DFT results

Calculations on Mo3W [Fm-3m] with EAM (force field) yield an arithmetic mean of the Voigt and Reuss shear moduli of 131.8 GPa, a Young's modulus (Voigt–Reuss–Hill average) of 344.9 GPa, a ΔE_mix vs. Im3̄m Mo and Im3̄m W of 1.707 meV per atom, a Poisson's ratio (Hill) of 0.308, a polycrystalline longitudinal sound velocity of 6.188 km s⁻¹ and a shear sound speed (polycrystalline) of 3.257 km s⁻¹.
With PET-OMat-S+D3(BJ) (machine-learned potential), we obtain for the point defect Bi(Te) (site 1 of 3) in ordered Hg₀.₂Zn₀.₈Te [I4̄m2, No. 119] (1-in-25 replacement) a substitutional energy of 1.7 eV.
Calculations on the (1 1 1) surface plane of Rh₆Mg₂C [Fm3̄m, No. 225] (9.0 Å thin film) with vdW-DF2 (remark: doubtful: it includes the strain energy of another functional's geometry) yield a specific surface energy of 1.4 J/m2.
With MS0, we obtain for C-type lutetium pyrosilicate a calculated width of the largest electronic gap close to E_F of 5.317 eV and a calculated energy gap between occupied and unoccupied states of 5.317 eV. Measurements on it find an optical gap of 7.15 eV (10 K, exciton peak in synchrotron VUV luminescence excitation).
With HSE, we obtain for the (1 0 0) surface plane of Sn₂GaIn₆ [C2/m, No. 12] (18.6 Å thin film) a work function of 4.1 eV.
Calculations on the (110) surface of Ti2Ru3Al [P4/mmm] (8.6 Å film) with PBEsol+DMFT yield a calculated bandgap energy of 0.0 eV.
Calculations on the point defect Si(P) (site 4 of 8) in ordered In₀.₇₅Ga₀.₂₅P [R3m, No. 160] (1-in-24 replacement) with PET-OMat-S (machine-learned potential) yield a substitutional energy of 1.6 eV.
With PBEsol+D3(BJ), we obtain for the (1 0 0) surface plane of Cu₂PS₄ [I4̄2m, No. 121] (13.3 Å thin film) a DOS within ~0.2 eV of E_F of 0.857 states/eV per atom.